DFT results

Measurements on HfO2 (P21/c) find a volume of 11.53 Å³/atom (diffraction). Calculations on o-HfO2 in Pca21 with optB86b-vdW yield a volume of 11 Å³ per atom.

Calculations on MoHfP2 in P-3m1 (uniaxial [11-20] strain of +3.6%) with optB88-vdW yield a volume of 17 Å³ per atom.

Calculations on Pb4C3Ge in Amm2 (-2% biaxial strain in the (010) plane) with rev-vdW-DF2 yield a volume of 22 Å³ per atom.

With PBEsol, we obtain for ScTaPd6 in P4/mmm (uniaxial [001] strain of +1.5%) a volume of 15 Å³ per atom.

Calculations on a sheet of TiSTe (-1.5% uniaxial strain in its plane, at right angles to a shortest lattice vector) with PBEsol yield a lattice constant a of 3.420 Å, a lattice constant b of 5.996 Å, a mean distance to the nearest neighbour of 2.512 Å, a height between the outermost atoms of 3.785 Å, a shortest distance from Ti to its first shell of neighbours of 2.396 Å and a longest distance from Ti to its first shell of neighbours of 2.403 Å.

Calculations on Ru3Pb2Se2 in R-3m with r2SCAN yield a volume of 20 Å³ per atom.

Calculations on FePd3B4 in Cm with MACE-MPA-0 (machine-learned potential) yield a volume of 10 Å³ per atom.

Calculations on Ti6AlSiC4 in P-6m2 (uniaxial [11-20] strain of -3%) with PET-OMAD-S (machine-learned potential) yield an energy relative to the unstrained cell of 10.17 meV/atom and a uniaxial stress, positive in tension of -9.143 GPa.

Calculations on GeCSi6 in Cm (-1.2% isotropic strain within the (100) plane) with PBEsol yield a density of states within about 0.2 eV of the Fermi level of 0.110 states/eV per atom, an energy relative to the unstrained cell of 3.542 meV/atom and a mean in-plane stress, positive in tension of -2.548 GPa.

Calculations on SnWO5 in Pm with r2SCAN (remark: doubtful) yield an electron effective mass of 0.48 electron masses.

Calculations on δ1-MoN with LDA yield a density of states within about 0.2 eV of the Fermi level of 0.525 states/eV per atom, a mean Fermi velocity of 6.427 10⁵ m/s and an energy relative to the NiAs type structure of 90.19 meV/atom.

With MACE-MPA-0 (machine-learned potential), we obtain for Y3ScO6 in P3m1 a formation energy of -3.6 eV per atom.

Calculations on Ge5SSeTe3 in Cm (uniaxial [010] strain of +3%) with PET-OMat-S (machine-learned potential) yield an energy relative to the unstrained cell of 3.398 meV/atom and a uniaxial stress, positive in tension of 1.425 GPa.

Calculations on Zn2Sn3O8 in C2/m (P = 3 GPa) with PBEsol (remark: doubtful) yield a hole mass (harmonic mean over directions) of 2.461 m_e.

Calculations on Sr2HfTiO6 in I4/m (-3% isotropic strain within the (001) plane) with PBEsol yield an energy relative to the unstrained cell of 24.16 meV/atom and a mean in-plane stress, positive in tension of -10.33 GPa.

Experimentally, Ga3PO7 (R3m) has a volume of 10.98 Å³/atom (293 K, diffraction). Calculations on Ga3PO7 in R3m with PBEsol yield a volume of 11 Å³ per atom.

Calculations on Ti3NbO8 in P-4m2 with PBE yield a density of states within about 0.4 eV of the Fermi level of 0.384 states/eV per atom, a spin polarisation near the Fermi level of 53.72 % and a largest spin moment on one atom of 0.268 μB.

With PBEsol, we obtain for Ti4CoAlN2 in P-6m2 a volume of 12 Å³ per atom.

Calculations on LiRhPtBi in F-43m with RPBE (remark: doubtful: it includes the strain energy of another functional's geometry) yield a formation energy of -0.2 eV per atom.

Calculations on InGa2P3 in Cmc21 (uniaxial [100] strain of -1%) with GFN1-xTB (tight binding) yield a volume of 23 Å³ per atom.

With r2SCAN, we obtain for HfGe3O8 in Amm2 (on the lattice of HfZr3O8) a computed smallest direct gap of 0.327 eV.

As measured, SnO2 (P42/mnm) has a volume of 11.92 Å³/atom (diffraction). With SevenNet-0 (machine-learned potential), we obtain for rutile SnO2 a volume of 13 Å³ per atom.

With PBE, we obtain for a nanosheet of GeTe an ionization energy of 4.2 eV.

With WC, we obtain for SrCdF4 in P4/mmm (remark: without LO-TO splitting) a highest zone-center phonon of 382 cm⁻¹.